compound  space group  case  experimental value  functional  remark  result
LiH₂SeI  Pmma  -  -  CAM-B3LYP  -  calculated widest DOS gap near the Fermi level E_F 6.956 eV; calculated E_gap (HOMO-LUMO) 6.956 eV
AgNCO  P2₁/m  neutral C_N center, simulation box of 32 atoms  -  vdW-DF-cx  -  calculated widest DOS gap near the Fermi level E_F 1.840 eV; calculated E_gap (HOMO-LUMO) 0.100 eV
Föppl-structure LiO  -  Au_Li center (site 2 of 2), 6.25% Au-doped  undoped LiO (P63/mmc): optical gap 3.0 eV (powder, 295 K, UV/Vis diffuse reflectance)  HSE06  -  calculated widest DOS gap near the Fermi level E_F 3.882 eV; calculated E_gap (HOMO-LUMO) 3.882 eV
akimotoite (MgSiO₃)  -  Ga_Si center, 1 of 8 replaced  undoped MgSiO3 (enstatite, Pbca): band gap 8.8 eV (300 K, normal-incidence specular reflectance)  HSE06  -  calculated widest DOS gap near the Fermi level E_F 7.136 eV; calculated E_gap (HOMO-LUMO) 0.000 eV; total magnetization of the cell 1 μ_B; maximum site-projected spin moment 0.124 μ_B
Hf₂PtS₄Se₂  P3m1  As_Se center (next to 3 Hf), 7.14% As-doped  -  HSE06+D3(BJ)  -  calculated widest DOS gap near the Fermi level E_F 0.624 eV; calculated E_gap (HOMO-LUMO) 0.000 eV
BaPdTe  P6₃/mmc  neutral V_Pd center, simulation box of 24 atoms  -  HSEsol  -  calculated widest DOS gap near the Fermi level E_F 0.766 eV; calculated E_gap (HOMO-LUMO) 0.766 eV
Sr4GeTeI2  P2/m  neutral Te-on-Sr antisite (next to 2 Ge, 3 I and 1 Te), 32-atom cell  -  HSE06  -  calculated widest DOS gap near the Fermi level E_F 0.943 eV; calculated E_gap (HOMO-LUMO) 0.943 eV
chalcopyrite CuGaTe₂  I-42d  Ru_Ga center, 1 of 10 replaced  undoped CuGaTe2 (chalcopyrite, I-42d): band gap 1.23 eV  DSH  doubtful: the run may have ended in a false, metastable or unconverged electronic or spin state  calculated widest DOS gap near the Fermi level E_F 0.404 eV; calculated E_gap (HOMO-LUMO) 0.000 eV